Q: What does MS1 give for TiGaAl [P-6m2, no. 187]?
A: The cell volume per atom is 15.8 Å³/atom.

Q: What does r2SCAN+D3(BJ) give for AlPTeSe3 [P1, no. 1]?
A: The cell volume per atom is 27.7 Å³/atom.

Q: What does HSE06 give for kesterite-type Ag2ZnGeS4?
A: The cell volume per atom is 21.8 Å³/atom.

Task: estimate the MACE-MPA-0 (machine-learned potential) result for Li3TaO4 [C2/m, no. 12] ((001) in-plane biaxial strain of +2%).
Answer: cell volume per atom 10.0 Å³/atom
Measurements on unstrained Li3TaO4 (C2/c) find a volume of 9.39 Å³/atom (diffraction).

Task: estimate the MS-PBEl result for cooperite (PtS) ((100) in-plane biaxial strain of -1.5%).
Answer: cell volume per atom 18.2 Å³/atom
As measured, unstrained PtS (P42/mmc) has a volume of 18.36 Å³/atom (diffraction).

Q: What does r2SCAN give for TiRhCoZn [F-43m] (at 20 GPa)?
A: The cell volume per atom is 11.9 Å³/atom.

Task: estimate the PBEsol result for tetragonal perovskite PbTiO3 ((110) in-plane biaxial strain of +4.5%).
Answer: cell volume per atom 13.6 Å³/atom
When unstrained PbTiO3 (P4mm) is measured, the volume is 12.67 Å³/atom (158 K, diffraction).

Task: estimate the PET-OMat-S (machine-learned potential) result for VPt3Zn2 [P4/mmm, no. 123].
Answer: cell volume per atom 14.5 Å³/atom